Computed values

We ran PET-OMat-S (machine-learned potential) on SrHfV2O8 (C2/m) and found that its Hill-averaged shear modulus GH is 30.85 GPa, its isotropic Young's modulus in the Voigt–Reuss–Hill (VRH) scheme is 78.00 GPa, its Poisson's ratio (Voigt–Reuss–Hill average) is 0.264, its longitudinal wave speed cL in a polycrystal is 4.746 km s⁻¹, its aggregate shear-wave velocity VS is 2.686 km s⁻¹ and its Debye temperature from elastic wave velocities is 352.6 K.
When Fe5SiAs (P4/mmm) is calculated with MACE-MPA-0 (machine-learned potential) (remark: doubtful: it relaxed to a cell whose proportions differ from the given one's by over 8%), the Hill-averaged shear modulus GH is 55.44 GPa, the isotropic Young's modulus in the Voigt–Reuss–Hill (VRH) scheme is 147.4 GPa, the stiffness matrix element C11 is 232.6 GPa, the stiffness matrix element C12 is 72.02 GPa, the stiffness matrix element C13 is 126.9 GPa and the stiffness matrix element C33 is 180.2 GPa.
When monoclinic Si2Se3O (C2) is calculated with PET-MAD-S 1.6 (machine-learned potential) (remark: doubtful: the cell and its end members may not have kept one structure), the E_mix (ref. SiO2 and SiSe2, both I-42d) is 119.1 meV atom⁻¹.
When tetragonal Zn8SeTe7 (P-4m2) is calculated with GGA-PBEsol, the volume is 27 Å3/atom.
When cubic HfS (hafnium monosulfide) (F-43m) is calculated with GGA-PBEsol, the formation energy is -0.8 eV per atom.
When orthorhombic Al3Ga2P3As2 (Imm2) (1 GPa) is calculated with r²SCAN, the volume is 21 Å3/atom.
When hexagonal AgNaF2 (P63/mmc) is calculated with r²SCAN, the volume is 13 Å3/atom.
When cubic InEr3N (Pm-3m) is calculated with MACE-MPA-0 (machine-learned potential), the volume is 22 Å3/atom. Experiment gives InEr3N (Pm-3m) a volume of 21.25 Å³/atom (diffraction).